Calculated properties

## In3GaAs3P [P4/mmm, tetragonal], biaxial ε∥ = +2.4%, (001) plane
DFT (PBEsol) results
V/N: 22 Å3/atom

## Ba2Sc3GaO8 [P3]
HSE06 hybrid DFT results
V/N: 18 Å3/atom

## C4H4N2O3 [P-1]
CHGNet 0.3.0+D3(BJ) (machine-learned potential) results
V/N: 9 Å3/atom
measured: volume = 9.08 Å³/atom (150 K, diffraction)

## NiWSb2 [P6_3/mmc, hexagonal]
DFT (PBEsol) results
V/N: 18 Å3/atom

## Ba2Zn2In [C2/c, monoclinic]
DFT (PBEsol) results
V/N: 29 Å3/atom

## Sb2Ga2STe5 [Cm, monoclinic]
r2SCAN meta-GGA results
V/N: 36 Å3/atom

## WRh2Al [P4/mmm, tetragonal], biaxial ε∥ = -1%, (100) plane
DFT-LDA results
V/N: 13 Å3/atom

## Sc6CSb [R-3]
DFT (PBEsol) results
V/N: 21 Å3/atom

## Pb4CdS3Se2 [R3m, rhombohedral], biaxial ε∥ = -0.75%, (11-20) plane
DFT (PBEsol) results
V/N: 25 Å3/atom

## MnIr3Al2 [P-3m1, trigonal], under 10 GPa pressure
r2SCAN meta-GGA results
V/N: 13 Å3/atom

## K2TaAlO6 [Fm-3m, cubic], uniaxial [001] strain of -4.5%
DFT (PBEsol) results
V/N: 12 Å3/atom

## beta-oxygen, under 1.5 GPa pressure
DFT-LDA results
remark: doubtful: the pseudopotential, basis or grid may have caused an error
V/N: 13 Å3/atom